Task: estimate the PBEsol result for trigonal AlN2Sc in No. 156.
Answer: density ρ 3.392 g/cm^3, mean NN distance 1.940 angstrom, a-axis length 3.328 angstrom, unit cell dimension c 5.102 angstrom and mean bond length between the Al site and its 4 nearest neighbours 1.955 angstrom

Q: What does r2SCAN give for tetragonal Si7Sn in No. 121?
A: The density ρ is 3.025 g/cm^3, the mean NN distance is 2.382 angstrom, the a-axis length is 5.577 angstrom, the unit cell dimension c is 11.13 angstrom and the mean bond length between the Sn site and its 4 nearest neighbours is 2.560 angstrom.

Task: estimate the PBEsol result for spinel magnesium orthogermanate ((001) biaxial strain, ε = +1.5%).
Answer: density ρ 4.291 g/cm^3, mean NN distance 1.870 angstrom, shortest Mg–neighbor distance in the first coordination shell 2.054 angstrom, first-shell Mg bond distance (max.) 2.091 angstrom and strain along the (001) plane normal -1.235 %
Measurements on unstrained Mg2GeO4 (spinel, Fd-3m) find a density of 4.38 g/cm³.

Q: What does PBEsol give for orthorhombic CaN4Sr3Zn2 in No. 38?
A: The density ρ is 4.528 g/cm^3, the mean NN distance is 2.084 angstrom, the a-axis length is 5.328 angstrom, the cell parameter along the b axis is 5.335 angstrom, the unit cell dimension c is 12.64 angstrom and the mean nearest-neighbour (NN) distance of calcium for a coordination number of 5 is 2.616 angstrom.

Q: What does PBEsol give for CsCl-type InRh?
A: The density ρ is 11.14 g/cm^3, the mean NN distance is 2.763 angstrom, the a-axis length is 3.190 angstrom and the mean bond length between the In site and its 8 nearest neighbours is 2.763 angstrom.
In experiments on InRh (Pm-3m), a = 3.196 Å (diffraction).

Task: estimate the PBEsol result for tetragonal CuRuTi2 in No. 123.
Answer: density ρ 7.698 g/cm^3, mean NN distance 2.631 angstrom, a-axis length 3.055 angstrom, unit cell dimension c 6.017 angstrom and mean bond length between the Ti site and its 14 nearest neighbours 2.807 angstrom

Q: What does PBEsol give for cubic Al2LiRh in No. 225?
A: The density ρ is 5.081 g/cm^3, the mean NN distance is 2.591 angstrom, the a-axis length is 5.983 angstrom and the mean bond length between the Al site and its 8 nearest neighbours is 2.591 angstrom.
Experimentally, it has a = 5.977 Å (diffraction).

Task: estimate the r2SCAN result for hexagonal MoN2Ta in No. 194.
Answer: density ρ 12.17 g/cm^3, mean NN distance 2.193 angstrom, a-axis length 2.895 angstrom, unit cell dimension c 11.46 angstrom and mean bond length between the Ta site and its 6 nearest neighbours 2.185 angstrom

Q: What does PBEsol give for tetragonal C2SiTa in No. 115?
A: The density ρ is 7.915 g/cm^3, the mean NN distance is 1.962 angstrom, the a-axis length is 3.204 angstrom, the unit cell dimension c is 4.762 angstrom and the mean bond length between the Ta site and its 4 nearest neighbours is 2.071 angstrom.

Task: estimate the PBEsol result for Cu3Au-type HfIr3 ((001) biaxial strain, ε = +2.4%).
Answer: density ρ 20.28 g/cm^3, mean NN distance 2.776 angstrom, shortest Ir–neighbor distance in the first coordination shell 2.776 angstrom, first-shell Ir bond distance (max.) 2.841 angstrom and strain along the (001) plane normal -2.349 %

Task: estimate the PBEsol result for 3R-copper indium oxide.
Answer: density ρ 6.435 g/cm^3, mean NN distance 1.912 angstrom, a-axis length 3.300 angstrom, unit cell dimension c 17.27 angstrom and mean bond length between the In site and its 6 nearest neighbours 2.178 angstrom
As measured, it has a = 3.29, c = 17.39 Å (3-layer polytype, powder).

Task: estimate the PBEsol result for rock-salt HfN in Fm-3m (+2% uniaxial strain along [001]).
Answer: density ρ 13.82 g/cm^3, mean NN distance 2.244 angstrom, shortest N–neighbor distance in the first coordination shell 2.244 angstrom, first-shell N bond distance (max.) 2.296 angstrom and mean transverse strain ε_trans -0.289 %
Experimentally, unstrained HfN (Fm-3m) has a density of 14 g/cm³ (theoretical density).

Task: estimate the PBEsol result for chalcopyrite AlGaN2.
Answer: density ρ 4.744 g/cm^3, mean NN distance 1.906 angstrom, a-axis length 4.434 angstrom, unit cell dimension c 8.883 angstrom and mean bond length between the Al site and its 4 nearest neighbours 1.891 angstrom

Task: estimate the r2SCAN result for vacancy-ordered double perovskite rubidium hexachloroplatinate(IV).
Answer: density ρ 3.885 g/cm^3, mean NN distance 2.600 angstrom, a-axis length 9.965 angstrom and mean bond length between the Rb site and its 12 nearest neighbours 3.526 angstrom
Measurements on Rb2PtCl6 (Fm-3m) find a density of 3.94 g/cm³ (290.65 K) and a = 9.88 Å (K2PtCl6 type).

Q: What does PBEsol give for tetragonal Nb3Ti in No. 123?
A: The density ρ is 7.874 g/cm^3, the mean NN distance is 2.812 angstrom, the a-axis length is 3.258 angstrom, the unit cell dimension c is 6.487 angstrom and the mean bond length between the Nb site and its 8 nearest neighbours is 2.814 angstrom.

Task: estimate the PBEsol result for aluminum arsenide (AlAs).
Answer: density ρ 3.694 g/cm^3, mean NN distance 2.459 angstrom, a-axis length 5.680 angstrom and mean bond length between the Al site and its 4 nearest neighbours 2.459 angstrom
Measurements on it find a density of 3.76 g/cm³ (cubic, 300 K) and a = 5.661 Å (powder, Debye-Scherrer X-ray diffraction).

Task: estimate the PBEsol result for cubic potassium molybdate(VI) (K2MoO4) in No. 227.
Answer: density ρ 3.262 g/cm^3, mean NN distance 2.042 angstrom, a-axis length 9.899 angstrom and mean bond length between the K site and its 6 nearest neighbours 2.702 angstrom
Experiment gives K2MoO4 (monoclinic, C2/m) a density of 3.105 g/cm³ (X-ray powder diffraction).

Task: estimate the PBEsol result for trigonal silicon disulfide (SiS2) in No. 154.
Answer: density ρ 2.431 g/cm^3, mean NN distance 2.144 angstrom, a-axis length 5.681 angstrom, unit cell dimension c 6.760 angstrom and mean bond length between the S site and its 2 nearest neighbours 2.146 angstrom
Measurements on SiS2 (Ibam) find a density of 2020 kg/m³ (298 K).

Task: estimate the PBEsol result for trigonal AlInN2 in No. 156.
Answer: density ρ 5.458 g/cm^3, mean NN distance 1.954 angstrom, a-axis length 3.307 angstrom, unit cell dimension c 5.454 angstrom and mean bond length between the In site and its 4 nearest neighbours 2.117 angstrom

Task: estimate the PBEsol result for gallium antimonide (GaSb) ((001) biaxial strain, ε = +2.4%).
Answer: density ρ 5.436 g/cm^3, mean NN distance 2.669 angstrom, shortest Sb–neighbor distance in the first coordination shell 2.669 angstrom, first-shell Sb bond distance (max.) 2.669 angstrom and strain along the (001) plane normal -2.255 %
In the lab, unstrained GaSb (F-43m) shows a density of 5.6137 g/cm³ (single crystal, 298 K).

Q: What does PBEsol give for zinc-blende SiGe in F-43m?
A: The density ρ is 3.942 g/cm^3, the mean NN distance is 2.397 angstrom, the mean nearest-neighbour (NN) distance of germanium for a coordination number of 4 is 2.397 angstrom and the mean nearest-neighbour (NN) distance of silicon for a coordination number of 4 is 2.397 angstrom.

Task: estimate the r2SCAN result for beta′-CuZn.
Answer: density ρ 8.599 g/cm^3, mean NN distance 2.529 angstrom, a-axis length 2.920 angstrom and mean bond length between the Cu site and its 8 nearest neighbours 2.529 angstrom
In the lab, it shows a density of 8.32 g/cm³ (zhanghengite, calculated from X-ray cell) and a = 2.95 Å (β' (β-brass), CsCl type, 298 K).

Task: estimate the PBEsol result for tetragonal silicon diselenide (SiSe2) in No. 122.
Answer: density ρ 4.053 g/cm^3, mean NN distance 2.292 angstrom, a-axis length 5.800 angstrom, unit cell dimension c 9.061 angstrom and mean bond length between the Se site and its 2 nearest neighbours 2.292 angstrom
As measured, SiSe2 (phase not stated) has a density of 3.665 g/cm³.

Q: What does PBEsol give for tetragonal Al3GaSb4 in No. 115?
A: The density ρ is 4.539 g/cm^3, the mean NN distance is 2.664 angstrom, the a-axis length is 4.358 angstrom, the unit cell dimension c is 12.28 angstrom and the mean bond length between the Sb site and its 4 nearest neighbours is 2.666 angstrom.